Calculated properties

compound, symmetry, case, functional, remark, result, experimental value
ZrTaNb2N4, P4mm, -, rVV10, -, electronic DOS in a window of about ±0.2 eV centered on the Fermi energy 0.433 states/eV per atom, -
LaScSe₂, P4/mmm, in the YScSe₂ lattice, LDA, -, electronic DOS in a window of about ±0.2 eV centered on the Fermi energy 0.573 states/eV per atom; avg. Fermi velocity v_F 6.362 10⁵ m/s, -
CuGeAsTe, R3m, -, HSE12s, -, electronic DOS in a window of about ±0.2 eV centered on the Fermi energy 0.177 states/eV per atom; avg. Fermi velocity v_F 4.480 10⁵ m/s, -
Fe₂Pd₃Ni, C2/m, -, SOGGA11, -, electronic DOS in a window of about ±0.2 eV centered on the Fermi energy 1.045 states/eV per atom; spin polarization around the Fermi energy -70.02 %; maximum spin magnetic moment on a single atom 3.061 μB, -
TaSnSSe₃, P3m1, -, HSE06+D3(BJ), -, electronic DOS in a window of about ±0.2 eV centered on the Fermi energy 0.409 states/eV per atom, -
Sr2Ga3Ge, Pmm2, -, r2SCAN+D3(BJ), -, electronic DOS in a window of about ±0.2 eV centered on the Fermi energy 0.271 states/eV per atom, -
ZrTiZn, P4/nmm, on the lattice of ZrTiCu, LDA, -, electronic DOS in a window of about ±0.2 eV centered on the Fermi energy 1.123 states/eV per atom, -
ZrTiNi, P4/nmm, on the lattice of ZrTiPd, HSE06, -, electronic DOS in a window of about ±0.2 eV centered on the Fermi energy 0.705 states/eV per atom, -
BaHfAu₂Ga₂, P6̄m2, -, HSE06, -, electronic DOS in a window of about ±0.2 eV centered on the Fermi energy 0.386 states/eV per atom, -
In₃Al₂N₄As, R3m, -1% isotropic strain within the (101̄0) plane, PBEsol, -, electronic DOS in a window of about ±0.2 eV centered on the Fermi energy 0.053 states/eV per atom; energy difference ΔE with respect to the unstrained lattice 2.203 meV/atom; average in-plane stress (tensile positive) -2.257 GPa, -
PbGe, C2/m, P = 2 GPa, r2SCAN, -, electronic DOS in a window of about ±0.2 eV centered on the Fermi energy 0.113 states/eV per atom, -
Ca₂Os₂Ge₂C, C2/m, -, r2SCAN+SOC, -, electronic DOS in a window of about ±0.2 eV centered on the Fermi energy 0.332 states/eV per atom, -
IrCu, P4mm, -, BLYP, -, electronic DOS in a window of about ±0.2 eV centered on the Fermi energy 1.079 states/eV per atom, -
Sn₃Ge₅, Pmm2, -, SCAN, -, electronic DOS in a window of about ±0.2 eV centered on the Fermi energy 0.067 states/eV per atom, -
GaAuBi2, R3m, -, r2SCAN+D4, -, electronic DOS in a window of about ±0.2 eV centered on the Fermi energy 0.505 states/eV per atom; avg. Fermi velocity v_F 6.195 10⁵ m/s, -
SrRu2GeAs, I4mm, -, v2-sregTM, -, electronic DOS in a window of about ±0.2 eV centered on the Fermi energy 0.499 states/eV per atom, -
NbRu₅Al₄, P4/mmm, -, HSE06, -, electronic DOS in a window of about ±0.2 eV centered on the Fermi energy 0.405 states/eV per atom; modulus of rigidity (Hill average) 126.3 GPa; Young's modulus (Voigt–Reuss–Hill average) 320.5 GPa; second-order elastic constant C11 418.2 GPa; second-order elastic constant C12 145.3 GPa; second-order elastic constant C13 135.6 GPa, -
PtPdSi4, P4/mmm, at 10 GPa, OFR2, -, electronic DOS in a window of about ±0.2 eV centered on the Fermi energy 0.217 states/eV per atom, -
TiNb, Fd-3m, -, AM05, -, electronic DOS in a window of about ±0.2 eV centered on the Fermi energy 1.935 states/eV per atom; avg. Fermi velocity v_F 3.346 10⁵ m/s, -
Y₂ZnIn, P4/mmm, uniaxial [001] strain of -2.4%, HSE06, -, electronic DOS in a window of about ±0.2 eV centered on the Fermi energy 0.504 states/eV per atom; avg. Fermi velocity v_F 4.690 10⁵ m/s; energy difference ΔE with respect to the unstrained lattice 3.605 meV/atom; uniaxial normal stress (compression negative) -1.872 GPa, -
LaNi2P2, I4/mmm, at 2.5 GPa, HSE06, -, electronic DOS in a window of about ±0.2 eV centered on the Fermi energy 0.270 states/eV per atom, -
LaIrAl₃, I4mm, in the LaIrGa₃ lattice, vdW-DF-C09, -, electronic DOS in a window of about ±0.2 eV centered on the Fermi energy 0.630 states/eV per atom, -
1T-TaS₂, P3̄m1, uniaxial [112̄0] strain of +2.4%, r2SCAN+D3(BJ), -, electronic DOS in a window of about ±0.2 eV centered on the Fermi energy 0.530 states/eV per atom; avg. Fermi velocity v_F 5.168 10⁵ m/s; energy difference ΔE with respect to the unstrained lattice 5.285 meV/atom; uniaxial normal stress (compression negative) 3.561 GPa, -
HfNbCN, P6̄m2, -, mBEEF, -, electronic DOS in a window of about ±0.2 eV centered on the Fermi energy 0.154 states/eV per atom, -
hcp Al, P63/mmc, -, LDA, -, "electronic DOS in a window of about ±0.2 eV centered on the Fermi energy 0.407 states/eV per atom; avg. Fermi velocity v_F 15.13 10⁵ m/s; direction-averaged Drude plasma frequency 12.88 eV; unscreened plasma energy in the basal plane 12.65 eV; ħω_p,c 13.33 eV; ρ_0λ averaged over transport directions 4.698 10⁻¹⁶ Ω m²", "Al (Fm-3m): plasma energy 15.2 eV (from fit of measured dielectric function to free-electron model, optical), plasma energy 14.8 eV, plasma energy 14.98 eV, product of resistivity and mean free path 7.6 10⁻¹⁶ Ω m² (single crystal, by Fuchs' model, residual resistivity against thickness)"
SrSb, Immm, -, WC, -, electronic DOS in a window of about ±0.2 eV centered on the Fermi energy 0.231 states/eV per atom; avg. Fermi velocity v_F 3.518 10⁵ m/s, -
Ba₂IrZnO₆, Fm3̄m, +1% isotropic strain within the (001) plane, vdW-DF-cx, not the ground state, electronic DOS in a window of about ±0.2 eV centered on the Fermi energy 0.424 states/eV per atom; spin polarization around the Fermi energy 29.20 %; maximum spin magnetic moment on a single atom 1.224 μB, -
HfBi₂, P4/nmm, -, PBEsol, -, electronic DOS in a window of about ±0.2 eV centered on the Fermi energy 0.398 states/eV per atom, -
Ta₃WSi₂, Fmm2, -, HSE06, -, electronic DOS in a window of about ±0.2 eV centered on the Fermi energy 0.511 states/eV per atom, -
ZrNi2Si2, I4/mmm, -, HSE06, -, electronic DOS in a window of about ±0.2 eV centered on the Fermi energy 0.359 states/eV per atom, -
VMoGe₄, Cmmm, -, OFR2, -, electronic DOS in a window of about ±0.2 eV centered on the Fermi energy 0.404 states/eV per atom, -
RuPtGa2, Fm-3m, -, WC, -, electronic DOS in a window of about ±0.2 eV centered on the Fermi energy 0.413 states/eV per atom, -